DFT-PBEsol gives K2ZnCdSTe2 (space group Cm) (remark: without LO-TO splitting) a top optical phonon of 340 cm-1.
SOGGA11 gives MnReGa2Si2 (space group Imma) a computed band gap of 0.33 eV.
DFT (r2SCAN) predicts that ZnSiO3 (space group R3c) has a density of 5.612 g/cm³, a mean distance to the nearest neighbour of 1.817 Å, a lattice constant a of 4.845 Å, a lattice constant c of 12.36 Å and a mean distance from Si to its 6 nearest neighbours of 1.803 Å. As measured, ZnSiO3 (ilmenite, R-3) has a density of 5.253 g/cm³ (X-ray density, powder X-ray diffraction).
DFT (r2SCAN) gives Pb4SSe2Te (space group Cmmm) an energy of formation of -0.63 eV/atom.
DFT (r2SCAN) gives In3Sn2PbSb3 (space group R3) a computed band gap of 0.00 eV.
hybrid DFT (HSE06) gives Mo2ZrN (space group Cmmm) a density of states within about 0.2 eV of the Fermi level of 0.595 states/eV per atom and a mean Fermi velocity of 4.012 10⁵ m/s.
SevenNet-0 (machine-learned potential) predicts that CaNiSi3 (space group I4mm) has an energy of formation of -0.51 eV/atom.
DFT-PBEsol predicts that ordered Mg0.25Cd0.75As2 (space group C222) has a bulk modulus of 44 GPa.
DFT-PBEsol predicts that VRuIrGa (space group F-43m) (under 3 GPa pressure) has a net moment of 0.24 μB/atom.
DFT-PBEsol predicts that ScNiC2 (space group Amm2) (on the lattice of LaNiC2) has a computed band gap of 0.00 eV.
PET-MAD-S 1.6 (machine-learned potential) gives Na2MgHgF6 (space group R3) a shear modulus (Hill average) of 20.03 GPa, a Young's modulus (Hill average) of 54.11 GPa, an elastic constant C11 of 96.76 GPa, an elastic constant C12 of 53.93 GPa, an elastic constant C13 of 45.45 GPa and an elastic constant C33 of 71.33 GPa.
DFT (LDA) gives ordered In0.4Al0.6P (space group I-4m2) an energy of formation of -0.45 eV/atom.
WC gives Sc6In2CN (space group Fm-3m) (remark: doubtful: it includes the strain energy of another functional's geometry) an energy of mixing from Sc3InN and Sc3InC in the Pm-3m structure of -9.192 meV/atom.
BEEF-vdW gives W2Ge (space group P-3m1) an energy of formation of 0.35 eV/atom.
DFT (r2SCAN) predicts that FeSi-type PtAl has a volume of 14.5 Å³/atom.
DFT (r2SCAN) gives Cs4AuBr3 (space group Cmmm) a mean electron mass of 0.64 m_e.
DFT-PBEsol predicts that TaMo4CN4 (space group P3m1) (remark: without LO-TO splitting) has a top optical phonon of 675 cm-1.
DFT (r2SCAN) gives Cu2Si (space group Fm-3m) (at the lattice parameters of Cu2Ge) a mean distance to the nearest neighbour of 2.434 Å and a mean distance from the Si site to its 8 nearest neighbours of 2.434 Å.
DFT-PBEsol predicts that La4Ni2Zn2BC (space group I4/mmm) has an energy of formation of -0.19 eV/atom.
LDA+SOC predicts that barium hexafluoroiridate(IV) (BaIrF6) (space group R-3m) has a largest spin moment on one atom of 0.358 μB and a largest orbital moment on one atom, in size of 0.545 μB.
DFT (LDA) gives YRh (space group P63/mmc) a volume of 21.0 Å³/atom. Measurements on YRh (Pm-3m) find a volume of 19.77 Å³/atom (diffraction).
HISS gives Mg4IrAuSn2 (space group P-6m2) a computed band gap of 0.00 eV.
HSE12+SOC gives YRu2GeSi (space group I4mm) (remark: doubtful: the average over energy may be far from the value at the Fermi level itself, and can even change the other way) a density of states within about 0.2 eV of the Fermi level of 0.322 states/eV per atom.
HSE12s+SOC predicts that Cr5MoSi2 (space group P-4m2) has a volume of 11.5 Å³/atom.